Calculated properties

With MACE-MPA-0 (machine-learned potential), we obtain for HfWCN in P3m1 a formation energy from the elements of -0.54 eV/atom. Calculations on Si2N2O in Cmc21 with PBEsol yield an orientationally averaged effective hole mass (harmonic average) of 2.344 mₑ. With PBE, we obtain for antifluorite Mg2Ge (under 4.5 GPa) a V/N of 20.4 Å³/atom. Calculations on beta-Sn in I41/amd with PBE yield a V/N of 28.2 Å³/atom. Experiment gives it a volume of 27.06 Å³/atom (298 K, diffraction). Calculations on TaP in P63/mmc with PBE yield a V/N of 15.8 Å³/atom. With optB86b-vdW, we obtain for CrB-type CaSi in Cmcm (+0.8% (001) biaxial strain) a V/N of 23.6 Å³/atom. Experimentally, unstrained CaSi (Cmcm) has a volume of 24.22 Å³/atom (diffraction). Calculations on AuAg2Ga in P-6m2 with AM05 yield a V/N of 16.7 Å³/atom. With PBE, we obtain for wurtzite BN a conduction-band effective mass of 0.42 mₑ. With LAK, we obtain for K2PtBr4 in P4/mmm (+1% biaxial strain in the (001) plane) a V/N of 34.0 Å³/atom. Calculations on Nb2GaC MAX phase in P63/mmc with PET-MAD-S 1.6 (machine-learned potential) yield a formation energy from the elements of -0.63 eV/atom. With PBEsol, we obtain for GaSb-I (-1% (110) biaxial strain) (remark: doubtful: the gap is so narrow that the bands may be crossed or inverted) a calculated direct band gap of 0.063 eV. Experimentally, unstrained GaSb (zinc blende, F-43m) has a band gap of 0.73 eV (300 K, direct). With r²SCAN, we obtain for CsCl-type IrAl (remark: doubtful) an average DOS within approximately ±0.2 eV of the Fermi level of 0.232 states/eV per atom.